[LDA] Ta3W2 (R-3m): atomic volume = 16.5 Å3/atom
[GFN1-xTB (tight binding)] aluminum arsenide (P4_2/mnm), -1.2% strain applied along the [110] axis: atomic volume = 22.9 Å3/atom; vs experiment: unstrained AlAs (F-43m): volume 22.67 Å³/atom (diffraction)
[rVV10] ordered Ta0.75Nb0.25S2 (R-3m): atomic volume = 20.4 Å3/atom
[r2SCAN] Mg6Pd2Al (P-3m1): atomic volume = 18.0 Å3/atom
[r2SCAN+rVV10] ordered Hf0.5Zr0.5STe (P-3m1): atomic volume = 26.5 Å3/atom
[LDA] Fe2CoSn3 (Cmmm): atomic volume = 16.3 Å3/atom
[PET-OMat-S (machine-learned potential)] Ba2Pt3 (P-3m1): atomic volume = 36.0 Å3/atom
[PBEsol] Ba2Ag2S2Se (C2/m), ε_biax = -1.5% in the (001) plane: atomic volume = 26.7 Å3/atom
[HSE06] In2SnS (I-42d): atomic volume = 31.0 Å3/atom
[PET-OMat-S (machine-learned potential)] AgCoPd2As2 (P-4m2): atomic volume = 15.8 Å3/atom
[PBEsol] K3ScCl6 (R-3), +0.8% uniaxial strain along [0001]: atomic volume = 29.9 Å3/atom
[r2SCAN-L] MoCu2 (Fd-3m): atomic volume = 12.8 Å3/atom
[LDA] HfIrGa (F-43m): atomic volume = 18.6 Å3/atom
[PBEsol] gallium(III) oxide (R3m): atomic volume = 10.3 Å3/atom; vs experiment: Ga2O3 (C2/m): volume 10.44 Å³/atom (273 K, diffraction)
[PBEsol] CsZnGaF6 (P312): atomic volume = 17.5 Å3/atom
[r2SCAN+SOC] C54 titanium digermanide: atomic volume = 15.8 Å3/atom; vs experiment: volume 15.97 Å³/atom (diffraction)